Formula, Space group, System, Functional, Cell volume per atom [Å³/atom], lab value
copper, -, -, revPBE, 12.4, volume 11.58 Å³/atom (diffraction)
KScGa8, No. 12, -, PET-OMat-S (machine-learned potential), 20.7, -
LuScSi2O7, No. 5, C2 atomic arrangement with 100% mixed pairs, SevenNet-0 (machine-learned potential), 12.2, -
ZrTi9Ge6, No. 38, -, r2SCAN, 16.4, -